Calculations on Sn2Si5C5 in Cm with optB88-vdW (remark: doubtful: it includes the strain energy of another functional's geometry) yield a formation enthalpy of 0.65 eV atom⁻¹.

Calculations on Cd2CoNiSb8 in P-1 with TPSS (remark: doubtful: it includes the strain energy of another functional's geometry) yield a formation enthalpy of 0.01 eV atom⁻¹.

Calculations on Bi2Sb2Se3Te3 in Cm with PET-MAD-S 1.6 (machine-learned potential) yield a formation enthalpy of -0.25 eV atom⁻¹.

With LAK, we obtain for Al2TaNbO8 in Cm (remark: doubtful: it includes the strain energy of another functional's geometry) a formation enthalpy of -2.93 eV atom⁻¹.

Calculations on Cd3Pb3S2SeTe3 in Cm with GGA-PBE yield a formation enthalpy of -0.40 eV atom⁻¹.

Calculations on Cd2Mg3Se6Zn in Cm with LAK (remark: doubtful: it includes the strain energy of another functional's geometry) yield a formation enthalpy of -1.12 eV atom⁻¹.

With rev-vdW-DF2, we obtain for CrSi4W in C2/m (remark: doubtful: it includes the strain energy of another functional's geometry) a formation enthalpy of -0.30 eV atom⁻¹.

Calculations on InGaAl2Sb4 in I-42m with SevenNet-0 (machine-learned potential) yield a formation enthalpy of -0.16 eV atom⁻¹.

Calculations on SSe2Zn3 in Imm2 with PBEsol+D3(BJ) (remark: doubtful: it includes the strain energy of another functional's geometry) yield a formation enthalpy of -0.68 eV atom⁻¹.

Calculations on AlGaO3 in R-3 with WC (remark: doubtful: it includes the strain energy of another functional's geometry) yield a formation enthalpy of -2.49 eV atom⁻¹.

Calculations on GaSb (gallium antimonide) with PBEsol+D3 (remark: doubtful: it includes the strain energy of another functional's geometry) yield a formation enthalpy of -0.13 eV atom⁻¹. Measurements on it find a formation enthalpy of -41.8 kJ/mol, or -0.217 eV/atom (298 K).

Calculations on LiSbSe2 in P4/nmm with PBE+D3(BJ) yield a formation enthalpy of -0.63 eV atom⁻¹.

Calculations on CrGeTe3 in R-3 with r2SCAN+rVV10 (remark: doubtful: it includes the strain energy of another functional's geometry) yield a formation enthalpy of -0.30 eV atom⁻¹.

With PET-MAD-S 1.6 (machine-learned potential), we obtain for B4NbV in Immm a formation enthalpy of -0.75 eV atom⁻¹.

With PBE+D3(BJ), we obtain for Nowotny–Juza lithium zinc phosphide (remark: doubtful: it includes the strain energy of another functional's geometry) a formation enthalpy of -0.58 eV atom⁻¹.

With PBE+D3, we obtain for Ag3K2Na3Se4 in Cm (remark: doubtful: it includes the strain energy of another functional's geometry) a formation enthalpy of -0.75 eV atom⁻¹.

Calculations on orthorhombic Ag3Sn with PBE+D3(BJ) (remark: doubtful: it includes the strain energy of another functional's geometry) yield a formation enthalpy of -0.04 eV atom⁻¹. When it is measured, the formation enthalpy is -18.76 kJ/mol, or -0.04862 eV/atom (298.15 K, solid-state EMF at 327-427 K).

Calculations on Ag3AsCa3P2 in P-62m with r²SCAN yield a formation enthalpy of -0.89 eV atom⁻¹.

With PET-MAD-S 1.6 (machine-learned potential), we obtain for HfVTi2Si8 in Cm a formation enthalpy of -0.48 eV atom⁻¹.

With PET-MAD-S 1.6 (machine-learned potential), we obtain for C2HfSi in R3m a formation enthalpy of -0.14 eV atom⁻¹.

Calculations on a nanosheet of Bi2InSbSe3Te3 in Cm (1-layer-thick film) with DFT-LDA (remark: doubtful: it includes the strain energy of another functional's geometry) yield a formation enthalpy of -0.20 eV atom⁻¹.

With GGA-PBEsol, we obtain for GeSi4Sn in Imm2 a formation enthalpy of 0.06 eV atom⁻¹.

Calculations on a nanosheet of ordered Hf0.5Zr0.5Se1.5Te0.5 in Pm (1-layer-thick film) with GGA-PBE (remark: doubtful: it includes the strain energy of another functional's geometry) yield a formation enthalpy of -1.22 eV atom⁻¹.

Calculations on ordered LiTa0.5Nb0.5O3 in R3 with GGA-PBE yield a formation enthalpy of -2.64 eV atom⁻¹.

Calculations on NNbO in C2/m with GGA-PBEsol (remark: doubtful: it includes the strain energy of another functional's geometry) yield a formation enthalpy of -1.81 eV atom⁻¹.

Calculations on a nanosheet of ClFe2P in P4mm (1-layer-thick film) with rev-vdW-DF2 yield a formation enthalpy of -0.06 eV atom⁻¹.

With PBE+rVV10L, we obtain for CoMnMo8Ni4Pt2 in I4/mmm (remark: doubtful: it includes the strain energy of another functional's geometry) a formation enthalpy of -0.07 eV atom⁻¹.

With GGA-PBEsol, we obtain for Ag2GaLi in Fm-3m a formation enthalpy of -0.25 eV atom⁻¹.

Calculations on NaAlI4 (sodium tetraiodoaluminate) in Pnma with PET-OMat-S (machine-learned potential) yield a formation enthalpy of -1.04 eV atom⁻¹.

Calculations on Cs2Ge2ICl2Br3 in P1 with DFT-LDA yield a formation enthalpy of -1.41 eV atom⁻¹.

Calculations on CdCuSe2 in R3m with MACE-MPA-0 (machine-learned potential) yield a formation enthalpy of -0.31 eV atom⁻¹.

Calculations on Sc2InN3 in P-3m1 with GGA-PBE (remark: doubtful: it includes the strain energy of another functional's geometry) yield a formation enthalpy of -1.34 eV atom⁻¹.